Simulation summary

formula; symmetry; method; remark; result; experiment
Na₃Nb₃O₆(BO₃)₂; P31m; G0W0 with the Bethe-Salpeter equation (from r2SCAN); estimated for the indirect exciton, with the direct one at 4.44 eV; theoretical optical energy gap from BSE on top of G0W0 4.25 eV; -
YOBr; P4/nmm; r2SCAN; -; theoretical smallest direct gap 5.11 eV; -
CdZn₂SnTe₄; R3m; r2SCAN+rVV10; -; magnetic moment 0.00 Bohr magnetons per atom; -
Rb₂KRhF₆; Fm3̄m; PBE; -; cell volume per atom 18.6 Å³ per atom; volume = 17.48 Å³/atom (diffraction)